Simulation summary

| compound | space group | system | theory | computed Eg [eV] | experimental value |
|---|---|---|---|---|---|
| MgGeO2 | Cmc21 | - | rev-vdW-DF2 | 1.8 | - |
| orthorhombic SrSnO3 | Pnma | - | HSE06@PBE | 3.0 | band gap = 4.27 eV (orthorhombic perovskite, indirect) |
| Cs2LiSbI6 | Fm-3m | at 1.5 GPa | HSE06 | 2.1 | - |
| Ga₈Te₃Se₃S₂ | Pm, No. 6 | +2.25% shear strain between [100] and [010] | HSE06@PBE | 1.1 | - |
| ZrSn2GeO8 | Cmm2 | - | HSE06@PBE | 3.6 | - |
| Ta₂HfSrO₈ | Cm, No. 8 | +1.5% biaxial strain in the (001) plane | HSE06@PBE | 5.1 | - |
| ScCu3Se3 | R-3 | - | HSEsol | 1.7 | - |
| BN | Fmm2, No. 42 | -1% uniaxial strain along [010] | PBE0 | 5.4 | unstrained BN (phase not stated): band gap = 5.8 eV (298 K) |
| ZnMgSSe | Pmm2, No. 25 | -1% uniaxial strain along [001] | GLLB-SC | 3.6 | - |
| SnHfO3 | R-3 | -3% biaxial strain in the (0001) plane | PBE0@PBE | 3.5 | - |
| SnMgSc₂O₆ | P6̄m2, No. 187 | - | r²SCAN | 1.6 | - |
| Ge₄SSe₂Te | Pm, No. 6 | Pm order with 44% unlike pairs | LDA | 0.6 | - |
| rutile-type CaBr₂ | - | at 2 GPa | HSE06@PBE | 5.9 | - |
| MoVTe₄ | P6̄m2, No. 187 | - | rev-vdW-DF2 | 0.0 | - |
| Au₈O₃S | P4̄2m, No. 111 | +0.8% biaxial strain in the (001) plane | PBEsol | 0.4 | - |
| 2H-MoTe₂ | P6₃/mmc, No. 194 | +2.4% uniaxial strain along [1-100] | HSE06@PBE | 1.0 | unstrained MoTe2 (P63/mmc): band gap = 1.0 eV (single crystal, resistivity versus temperature) |
| AlIn₂P₂As | P3m1, No. 156 | at 6 GPa | r²SCAN | 1.2 | - |
| Hf3Ge2SiN8 | Pm | - | AM05 | 2.0 | - |
| GaAlN2 | P3m1 | -1% uniaxial strain along [1-100] | PBE | 2.6 | - |
| TaLi₂PO₆ | P4/m, No. 83 | at 2 GPa | PBEsol | 1.9 | - |
| BiCuCl₄ | - | ultrathin sheet | HSE06 | 2.3 | - |
| CoFe₃B₄ | Pm, No. 6 | -3.6% uniaxial strain along [010] | PBEsol | 0.0 | - |
| Zn3InAlO6 | R3m | -2.4% uniaxial strain along [1-100] | PBEsol | 1.2 | - |
| W₂GeSi₃ | Amm2, No. 38 | -2% uniaxial strain along [100] | PBE | 0.0 | - |
| Mg2STe | P3m1 | - | GLLB-SC | 3.2 | - |
| SnZrHfGeO₈ | Pm, No. 6 | -1.5% uniaxial strain along [001] | PBEsol | 2.1 | - |
| GeO₂ | P4₂/nmc, No. 137 | - | PBE+D3 | 2.1 | GeO2 (rutile, P42/mnm): optical gap = 5.35 eV (direct-allowed transition) |
| YScAlN3 | Cm | +3% uniaxial strain along [010] | r²SCAN | 0.8 | - |
| cubic BaZrO3 | Pm-3m | +2% biaxial strain in the (110) plane, other dimensions held | AM05 | 3.0 | unstrained BaZrO3 (Pm-3m): band gap = 5.1 eV (powder, UV-vis diffuse reflectance) |
| Ti₂BaSrO₆ | P4/mmm, No. 123 | - | PBEsol | 1.8 | Ti2BaSrO6 (alloy, Pm-3m): band gap = 3.46 eV (film, optical absorption edge) |
| HfZrO4 | P-4m2 | -1.5% biaxial strain in the (001) plane | GW (G0W0@PBE) | 6.0 | - |
| zinc-blende BP | - | +2.25% biaxial strain in the (001) plane | HSE06 | 1.6 | unstrained BP (F-43m): band gap = 2.1 eV |